Task: estimate the r2SCAN result for HgZn₆Te₇ (space group R3m, No. 160).
Answer: directionally averaged hole effective mass (harmonic mean) 0.282 m0

Q: What does TM give for C₁₂H₃₂N₂Se₉ (space group C2, No. 5)?
A: The calculated band gap is 1.69 eV.

Q: What does TASK give for TiRu3Al5 (space group Imm2) (at 10 GPa)?
A: The calculated band gap is 0.00 eV.

Q: What does PBEsol give for Pb₃Zn₂S₅ (space group I4̄m2, No. 119)?
A: The optical extinction coefficient at a wavelength of 193 nm is 1.830.

Q: What does PET-OMat-S (machine-learned potential) give for AuSn (space group Immm)?
A: The heat of formation is -0.15 eV atom⁻¹.
When AuSn (P63/mmc) is measured, the formation enthalpy is -30.8 kJ/mol, or -0.1596 eV/atom (solution calorimetry).

Q: What does r²SCAN+D3(BJ) give for NbSe2 (space group Fmm2)?
A: The average volume per atom is 22.3 Å3/atom.
Experimentally, NbSe2 (P-6m2) has a volume of 22.24 Å³/atom (diffraction).

Task: estimate the r2SCAN result for RbIBr6 (space group P-1) (remark: doubtful).
Answer: directionally averaged hole effective mass (harmonic mean) 1.397 m0

Q: What does DD-r²SCANH give for MgCu₂SiS₄ (space group I4̄2m, No. 121)?
A: The calculated minimum direct band gap is 3.232 eV.
When MgCu2SiS4 (orthorhombic, Pmn21) is measured, the band gap is 3.2 eV.

Task: estimate the PBEsol result for Fe2MnPd (space group Fm-3m) (at 20 GPa) (remark: doubtful).
Answer: relative volume change -9.009 %

Q: What does rVV10 give for C₃H₉In (space group P4₂/n, No. 86) (under 3 GPa) (remark: without LO-TO splitting)?
A: The ω_max(Γ) is 3128 1/cm.

Task: estimate the r²SCAN+D3(BJ) result for Hf₂VSe₄Te₂ (space group C2/m, No. 12).
Answer: net spin moment 0.17 μB/atom

Task: estimate the HSE06 result for anticotunnite Li₂O (under 16 GPa).
Answer: a 4.831 Å, cell length b 2.935 Å, unit cell dimension c 5.547 Å, volumetric mass density 2.523 g/cm³, mean nearest-neighbour distance 1.862 Å and shortest O–neighbor distance in the first coordination shell 1.843 Å
Measurements on Li2O (Fm-3m) at ambient pressure find a density of 2013 kg/m³ (298 K).

Task: estimate the HSE06 result for Cs₃Rb₂CuSbP (space group R3m, No. 160).
Answer: electron band mass 0.22 m0

Q: What does PBEsol give for Ir3RhPt2 (space group P3m1)?
A: The average volume per atom is 14.4 Å3/atom.

Task: estimate the PBEsol result for Zr2FeIr2CoAl2 (space group P-4m2).
Answer: net spin moment 0.10 μB/atom

Task: estimate the mBJ result for NaYSSe (space group R3m).
Answer: directionally averaged hole effective mass (harmonic mean) 0.733 m0 and median optical excitation energy 6.468 eV

Q: What does PBEsol give for MgCrCo₂B₄ (space group Pmmm, No. 47)?
A: The volumetric mass density is 5.579 g/cm³, the mean nearest-neighbour distance is 1.953 Å, the a is 2.839 Å, the cell length b is 2.934 Å, the unit cell dimension c is 8.482 Å and the mean Co-site bond distance (CN = 6) is 2.063 Å.

Task: estimate the PBEsol result for PdAu (space group R3̄m, No. 166).
Answer: calculated band gap 0.00 eV

Q: What does r²SCAN+rVV10 give for Ti₂ZrMoTe₈ (space group P2/m, No. 10)?
A: The net spin moment is 0.18 μB/atom.

Q: What does PBEsol give for Zr₂VN₃ (space group Immm, No. 71) ([100] axis strained uniaxially by -0.5%)?
A: The average volume per atom is 10.8 Å3/atom.

Q: What does r2SCAN give for W₄AlGeC₂ (space group P6̄m2, No. 187)?
A: The average volume per atom is 13.3 Å3/atom.

Task: estimate the HSE06+BSE result for alpha-quartz GeO₂ (space group P3₁21, No. 152) ([0001] axis strained uniaxially by -1%).
Answer: EB of the lowest-lying direct exciton 0.814 eV, lowest bright exciton energy 4.818 eV and refractive index at 589 nm including excitonic effects 1.801
In experiments on unstrained GeO2 (quartz, P3121), the refractive index is 1.735.

Q: What does PBEsol give for SrNi₂Si₂ (space group I4/mmm, No. 139)?
A: The heat of formation is -0.61 eV atom⁻¹.

Task: estimate the MACE-MPA-0 (machine-learned potential) result for ZrAuAg (space group I4mm, No. 107) (remark: doubtful: the cell is unstable against strain in DFT).
Answer: C11 132.8 GPa, C12 137.5 GPa, C13 107.2 GPa, C33 263.6 GPa and C44 51.66 GPa

Task: estimate the r2SCAN result for Y₆NbS₁₂ (space group R3̄, No. 148).
Answer: volumetric mass density 3.768 g/cm³, mean nearest-neighbour distance 2.590 Å, a 11.73 Å, unit cell dimension c 11.21 Å and average S-site bond length (first coordination sphere) 2.693 Å

Q: What does vdW-DF-C09 give for NbPbAs (space group P4/nmm, No. 129)?
A: The average volume per atom is 21.4 Å3/atom.

Task: estimate the TASK result for B20 CrGe (space group P213) (at 9 GPa).
Answer: density of electronic states g(E) within roughly 0.2 eV on either side of the Fermi level 0.536 states/eV per atom, spin polarization around the Fermi energy -22.34 % and maximum local spin moment 2.043 μB

Task: estimate the PET-OMat-S (machine-learned potential) result for BeMgO₂ (space group I4̄2d, No. 122).
Answer: VRH shear modulus G 71.76 GPa, Hill-averaged Young's modulus 185.8 GPa, C11 241.0 GPa, C12 114.7 GPa, C13 128.7 GPa and C33 159.3 GPa

Q: What does HSE06 give for wurtzite-stannite Cu₂HgGeS₄ (+2.25% equibiaxial strain in (010))?
A: The d_max from Ge to its first coordination shell is 2.256 Å and the relative change in the (010) interplanar spacing is -1.903 %.

Q: What does PBEsol give for PdNi₅Te₆Se₂ (space group R3m, No. 160) (under 1 GPa)?
A: The average volume per atom is 20.3 Å3/atom.

Task: estimate the r2SCAN result for Pb₂Sn₂STe₃ (space group Pmmm, No. 47).
Answer: average volume per atom 31.8 Å3/atom

Q: What does PET-OMat-S (machine-learned potential) give for CoPt₆Sn (space group P4/mmm, No. 123) (remark: without LO-TO splitting)?
A: The ω_max(Γ) is 185 1/cm.